Simulation summary

[B3PW91] α-divanadium pentoxide [Pmmn]: calculated lowest direct bandgap = 4.145 eV, median energy of optical excitations = 7.699 eV [experiment: smallest direct gap = 2.3 eV (powder, diffuse reflectance)]
[hybrid DFT (HSE06)] Ca3SiO [Imma], uniaxial ε_[100] = +2%, ε_⊥ = 0: calculated electronic band gap = 0.6 eV [experiment: unstrained Ca3SiO (Imma): band gap = 0.87 eV (powder, diffuse reflectance)]
[PET-MAD-S 1.6 (machine-learned potential)] PbSb3 [R-3m]: heat of formation = 0.0 eV per atom
[optB88-vdW] NbRu2Cu [P4/mmm] (remark: doubtful: it includes the strain energy of another functional's geometry): heat of formation = -0.1 eV per atom
[MACE-MPA-0 (machine-learned potential)] TiCuAgF8 [P3m1], external pressure of 16 GPa: mean atomic volume = 12 A^3/atom
[DFT-PBEsol] MgLaNi2Ga2 [P-3m1], +0.8% biaxial strain in the (0001) plane: calculated electronic band gap = 0.0 eV
[DFT (LDA)] Na2SnBr4 [Cmmm]: calculated lowest direct bandgap = 2.552 eV
[B1WC] C2I4 [P21/c], at 2 GPa: calculated electronic band gap = 3.4 eV
[MS-B86bl] Co4AgNi [P-6m2]: heat of formation = 0.2 eV per atom
[N12] Ti2GaC [R3m]: mean density of states in a window of roughly ±0.2 eV centred on E_F = 0.355 states/eV per atom, mean magnitude of the group velocity on the Fermi surface = 4.062 10⁵ m/s
[MS0] CdHgZn4S6 [P3m1]: mean atomic volume = 22 A^3/atom
[HSE03] Zr4Co2NiZn [R-3m]: mean atomic volume = 17 A^3/atom
[hybrid DFT (HSE06)] Mn2Fe5Pd3 [P2/m]: calculated electronic band gap = 0.0 eV
[rev-vdW-DF2] CdGeI4 [C2/m], external pressure of 2 GPa: calculated lowest direct bandgap = 2.069 eV
[DFT (r2SCAN)] CSi7 [I-42m]: mean atomic volume = 17 A^3/atom
[DFT (r2SCAN)] BaCuZn2 [Cmcm]: a-axis lattice constant = 4.120 angstrom, cell length b = 11.76 angstrom, lattice parameter c = 7.507 angstrom, density ρ = 6.058 g/cm^3, nearest-neighbor distance averaged over all atoms = 2.677 angstrom, minimum first-shell distance around Zn = 2.516 angstrom
[DFT-PBEsol] Pt3Rh3Al2 [Pmmm]: heat of formation = -0.6 eV per atom
[SevenNet-0 (machine-learned potential)] AuNi2Sn3 [P63/mmc]: elastic stiffness coefficient c44 = 31.77 GPa, Voigt-Reuss-Hill Poisson ratio ν_VRH = 0.389, aggregate compressional wave velocity V_P = 3.618 km s⁻¹, polycrystalline transverse sound velocity = 1.544 km s⁻¹, elastic-constant Debye temperature T_D = 193.7 K
[DFT (LDA)] TiC (titanium(IV) carbide) [P63/mmc]: mean density of states in a window of roughly ±0.2 eV centred on E_F = 0.264 states/eV per atom, mean magnitude of the group velocity on the Fermi surface = 4.218 10⁵ m/s
[DFT-PBEsol] LiVRhTl [F-43m] (remark: without LO-TO splitting): maximum zone-center phonon frequency (no LO-TO splitting) = 408 cm-1
[r2SCAN-L] SrAg2Te2 [P-3m1]: electron effective mass m* = 0.14 m_e
[DFT (r2SCAN)] Ruddlesden-Popper Ba2ZrO4, applied [001]–[100] shear of +3%: calculated electronic band gap = 3.6 eV
[hybrid DFT (HSE06)] Y3AuZn2Al3 [P-62m]: mean density of states in a window of roughly ±0.2 eV centred on E_F = 0.357 states/eV per atom
[hybrid DFT (HSE06)] Pt2TiTeSe5 [Cm], in the unit cell of Pt2PdTeSe5 (remark: doubtful: it relaxed to a cell whose proportions differ from the given one's by over 8%): calculated electronic band gap = 0.0 eV